DFT results

We ran GGA-PBEsol on O₈SiSn₆ (P6₃mc) and found that its energy of formation is -1.6 eV per atom. When a sheet of SnZrSe4 is calculated with LDA, the work function is 6.0 eV. When ordered In₀.₅Ga₀.₅S₀.₇₅Se₀.₂₅ (Pm) is calculated with GGA-PBE, the mean electron mass is 0.48 electron masses. We ran LDA on AsFeSi (F4̄3m) and found that its volume is 14 Å³ per atom. We ran MACE-MPA-0+D3(BJ) (machine-learned potential) on ordered In₀.₇₅Ga₀.₂₅N (Pm) (shear strain of +3% between the [001] and [010] directions) and found that its energy relative to the unstrained cell is 2.233 meV/atom and its shear stress is 1.630 GPa. We ran GGA-PBEsol on Cs₂I₆KSb (Fm3̄m) and found that its volume is 49 Å³ per atom. When GaP (R3̄m) is calculated with HSE06@PBE, the computed smallest direct gap is 1.926 eV. Experiment gives GaP (F-43m) a smallest direct gap of 2.76 eV (E0 transition). We ran CHGNet 0.3.0 (machine-learned potential) on willemite-II N₄Si₃ and found that its shear modulus (Hill average) is 123.2 GPa, its Young's modulus (Hill average) is 312.1 GPa, its energy relative to the P63/m structure is 79.00 meV/atom, its Poisson's ratio (Hill average) is 0.267, its Vickers hardness (empirical estimate) is 18.60 GPa and its longitudinal speed of sound in a polycrystal is 10.65 km/s. When N4Si3 (phase not stated) is measured, the Young's modulus is 320 GPa (ceramic, dense), the Poisson's ratio is 0.26 (298 K) and the longitudinal speed of sound is 10.66 km/s (ceramic, sample density 3.15 g/cm3). When N4Si3 (β, P63/m) is measured, the shear modulus is 125 GPa (ceramic, isotropic polycrystal) and the Vickers hardness is 16 GPa. We ran LAK on ordered Hf₀.₅Ti₀.₅O₂ (Pmmn) (at 4 GPa) and found that its computed smallest direct gap is 2.880 eV. We ran GGA-PBEsol on MnO₃Ti-I and found that its largest spin moment on one atom is 4.186 μB. In the lab, it shows an ordered moment of 4.55 μB (powder, for Mn, 4.2 K, neutron diffraction). When ZrTiO4 (I-4m2) (+1% biaxial strain in the (001) plane) is calculated with LDA, the energy relative to the unstrained cell is 2.050 meV/atom and the mean in-plane stress, positive in tension is 2.794 GPa. We ran LAK on Pb2HfZrO6 (P4/mmm) and found that its volume is 14 Å³ per atom. When Li₂MnO₈V₃ (R3m) is calculated with GGA-PBE (remark: doubtful: the gap is so narrow that the bands may be inverted), the mean electron mass is 1.74 electron masses. When L12 AuCu₃ (Pm3̄m) is calculated with EAM (force field), the shear modulus (Hill average) is 24.35 GPa, the Young's modulus (Hill average) is 67.80 GPa, the elastic constant C11 is 116.3 GPa, the elastic constant C12 is 98.70 GPa, the elastic constant C44 is 46.64 GPa and the Poisson's ratio (Hill average) is 0.392. In experiments on it, the C11 is 187 GPa (L1_2, single crystal, 298 K), the C12 is 138.3 GPa (fcc, single crystal, ordered) and the C44 is 68 GPa (L1_2, single crystal, 298 K). In experiments on AuCu3 (fcc, Fm-3m), the Young's modulus is 114.74 GPa (polycrystal). When C₂Cs₂Pd (P3̄m1) is calculated with GGA-PBEsol, the volume is 28 Å³ per atom. In the lab, it shows a volume of 29.02 Å³/atom (diffraction). When CoPtAl (F-43m) is calculated with SevenNet-0 (machine-learned potential), the volume is 17 Å³ per atom. When a 2D form of InS is calculated with GGA-PBE, the ionization potential is 6.3 eV. We ran GGA-PBE on ordered InSb₀.₅As₀.₅ (P4̄m2) (P4̄m2 chemical order, 67% hetero-pairs) and found that its volume is 33 Å³ per atom. We ran PET-OMat-S (machine-learned potential) on a 2D form of BiI₆Sb (uniaxially strained by +2% along a shortest lattice vector, transverse dimensions unchanged) and found that its energy relative to the unstrained cell is 0.870 meV/atom and its uniaxial stress, positive in tension is 0.208 N/m. When ordered Ga₀.₇₅Al₀.₂₅P₀.₁₂₅As₀.₈₇₅ (P3m1) is calculated with PBEsol+D3 (remark: doubtful: it includes the strain energy of another functional's geometry), the energy of formation is -0.3 eV per atom. We ran GGA-PBEsol on GeIn₂O₇Si (Cm) ([100] axis strained uniaxially by +0.75%) and found that its mean electron mass is 0.29 electron masses. When 4H-ZnS (P63mc) (-1.5% biaxial strain in the (0001) plane) is calculated with GGA-PBEsol (remark: without LO-TO splitting), the top optical phonon is 345 cm⁻¹. As measured, unstrained ZnS (F-43m) has a highest zone-centre phonon of 277 cm⁻¹ (Raman scattering at room temperature). We ran GGA-PBE on O₇ScSi₂Y (C2/c) (C2 chemical order, 33% hetero-pairs) and found that its mean electron mass is 2.92 electron masses. When PtS₂ (P3̄m1) is calculated with PBE+D3(BJ), the lattice constant a is 3.579 Å, the lattice constant c is 4.665 Å, the density is 8.316 g/cm³ and the mean distance to the nearest neighbour is 2.392 Å. Measurements on PtS2 (P-3m1) find a = 3.544, c = 5.029 Å (CdI2 type) and a density of 7.66 g/cm³ (hexagonal, powder). When MgO₆Sr₂W (Fm3̄m) (+3.6% (001) biaxial strain, out-of-plane dimension fixed) is calculated with HSE06@PBE, the computed band gap is 4.5 eV. When unstrained MgO6Sr2W (phase not stated) is measured, the optical gap is 3.6 eV (absorption onset, approximate). When InAuP2 (P-4m2) (on the lattice of InGaP2) is calculated with PW91, the density of states within about 0.2 eV of the Fermi level is 0.466 states/eV per atom and the mean Fermi velocity is 6.493 10⁵ m/s. We ran GFN1-xTB (tight binding) on ordered InSb₀.₂₅As₀.₇₅ (P4̄3m) and found that its volume is 30 Å³ per atom. We ran LDA on a sheet of MoS2 and found that its lowest optical phonon at the zone centre (negative if imaginary) is 290.2 cm⁻¹. We ran GGA-PBEsol on Ga₂S₂Te (I4₁md) and found that its lattice constant a is 7.081 Å and its density is 4.317 g/cm³. We ran GGA-PBE on Ag2ZnSiSe4 (C2) (C2 order) and found that its computed band gap is 0.0 eV. When AlIn₂N₂Sb (P3m1) is calculated with revPBE+D3(BJ), the energy of formation is -0.3 eV per atom. We ran GGA-PBE on BiGePd₂ (Cm) ([100] axis strained uniaxially by -1%) and found that its lattice constant a is 6.983 Å, its lattice constant b is 8.548 Å, its lattice constant c is 5.437 Å, its density is 10.59 g/cm³, its mean distance to the nearest neighbour is 2.714 Å and its shortest distance from Ge to its first shell of neighbours is 2.635 Å.